DFT results

B2 IrY (#221) by DFT-LDA => volume 18.9 Å³ per atom [experimental value: volume 19.65 Å³/atom (diffraction)]
hexagonal close-packed Os by DFT (PBEsol) => volume 13.9 Å³ per atom [experimental value: volume 13.99 Å³/atom (diffraction)]
GaPbGeH (#156) by r2SCAN meta-GGA => volume 19.2 Å³ per atom
Ga2Re (#194) by r2SCAN meta-GGA => volume 16.0 Å³ per atom
AlGaN2 (#166) by r2SCAN meta-GGA => volume 8.8 Å³ per atom
O3-NaCoO2 (R-3m), at 7.5 GPa by DFT (PBE) => volume 9.2 Å³ per atom
Ta3HfC4 (#123) by BLYP => volume 11.9 Å³ per atom
TiNaS2 (#166) by DFT-LDA => volume 16.9 Å³ per atom [experimental value: volume 17.87 Å³/atom (diffraction)]
AlBP2 (P3m1) by DFT (PBEsol) => volume 15.8 Å³ per atom
L12 Al3Hf by DFT (PBEsol) => volume 16.7 Å³ per atom
AuNb3 (#223) by r2SCAN+SOC => volume 17.7 Å³ per atom [experimental value: volume 17.56 Å³/atom (diffraction)]
GeSiO4 (#82) by MACE-MPA-0 (machine-learned potential) => volume 16.3 Å³ per atom